ordered In0.5Al1.5O3 [Cm, No. 8]
functional: PBE
remark: without LO-TO splitting
highest zone-center phonon: 781 cm-1

ordered In0.5Ga0.5P [P3m1, No. 156], +4.5% biaxial strain parallel to (0001), zero out-of-plane strain
functional: PBE
remark: without LO-TO splitting
highest zone-center phonon: 327 cm-1
expt.: unstrained In0.5Ga0.5P (alloy, F-43m): highest zone-centre phonon = 372 cm⁻¹ (infrared transmission)

ordered Hg0.5Zn0.5Te [P-4m2, No. 115], (110) in-plane biaxial strain of -3%
functional: Stillinger-Weber (force field)
remark: without LO-TO splitting
highest zone-center phonon: 265 cm-1

Ag3Sb [Pmm2, No. 25]
functional: PET-MAD-S 1.6 (machine-learned potential)
remark: without LO-TO splitting
highest zone-center phonon: 140 cm-1

SiCO4 [P2, No. 3], (001) in-plane biaxial strain of +3%
functional: SevenNet-0 (machine-learned potential)
remark: without LO-TO splitting
highest zone-center phonon: 1215 cm-1

CsCl-type VRu
functional: PBEsol
remark: without LO-TO splitting
highest zone-center phonon: 91 cm-1

WPCl, nanosheet, strained +4% along both in-plane axes
functional: PBEsol
remark: without LO-TO splitting
highest zone-center phonon: 374 cm-1

Ba2HfZrO6 [P4/mmm], -0.8% biaxial strain in the (110) plane
functional: PBEsol
remark: without LO-TO splitting
highest zone-center phonon: 763 cm-1